DFT results

When rhombohedral germanium selenide (R3m) is calculated with HSE06, the computed least direct gap is 0.69 eV and the computed band gap with spin-orbit coupling is 0.60 eV. Experiment gives GeSe (Pnma) a smallest direct gap of 1.15 eV (single crystal, room-temperature absorption). Experiment gives GeSe (orthorhombic, Pnma) a band gap of 1.16 eV.
We ran HSE06 on Ca3Se2S (Cc) and found that its computed least direct gap is 4.15 eV and its computed band gap with spin-orbit coupling is 4.05 eV.
When bismite (bismuth(III) oxide) is calculated with HSEsol, the computed least direct gap is 3.55 eV, the computed band gap with spin-orbit coupling is 3.07 eV, the density is 9.56 g/cm³ and the energy above competing phases is -47 meV/atom. Measurements on it find a band gap of 2.85 eV (α, monoclinic) and a density of 9.39 g/cm³ (α). Measurements on Bi2O3 (β, tetragonal, P-421c) find a band gap of 2.58 eV.
When hexagonal ZnKAs (P6₃/mmc) is calculated with HSE06, the computed least direct gap is 1.24 eV and the computed band gap with spin-orbit coupling is 1.14 eV.
We ran HSE06 on orthorhombic ScSI (Pmmn) and found that its computed least direct gap is 2.75 eV.
We ran HSE06 on monoclinic BaP₂ (P2₁/c) and found that its computed least direct gap is 1.15 eV.
We ran HSE06 on monoclinic Ge₂SeS₂ (Cc) and found that its computed least direct gap is 2.50 eV.
We ran r2SCAN+U on monoclinic VAlCe₂O₆ (P2₁/c) and found that its computed least direct gap is 0.17 eV.
When pyrochlore yttrium dititanate is calculated with HSE06, the computed least direct gap is 4.56 eV, the computed band gap with spin-orbit coupling is 4.54 eV, the density is 5.02 g/cm³ and the energy above competing phases is -5 meV/atom. In the lab, it shows a density of 5.03 g/cm³ (pyrochlore, directly measured density).
We ran HSE06 on orthorhombic InZn₂AgS₄ (Pmn2₁) and found that its computed least direct gap is 2.26 eV.
We ran r2SCANh on orthorhombic MoK₃O₄ (Pmn2₁) and found that its computed least direct gap is 1.59 eV, its computed band gap with spin-orbit coupling is 1.50 eV, its density is 2.75 g/cm³ and its energy above competing phases is 40 meV/atom.
When orthorhombic TlIBr (Pnna) is calculated with HSE06, the computed least direct gap is 2.06 eV.
We ran r2SCAN on orthorhombic Zn₂BaO₃ (Cmc2₁) and found that its computed least direct gap is 2.40 eV.
When hexagonal antiperovskite BiBa₃N is calculated with HSE06, the computed least direct gap is 1.45 eV.
When MgCdO2 (Pna21) is calculated with HSE06, the computed least direct gap is 2.90 eV.
When tetragonal SnCdCuAgSe₄ (I4̄) is calculated with HSE06, the computed least direct gap is 0.61 eV.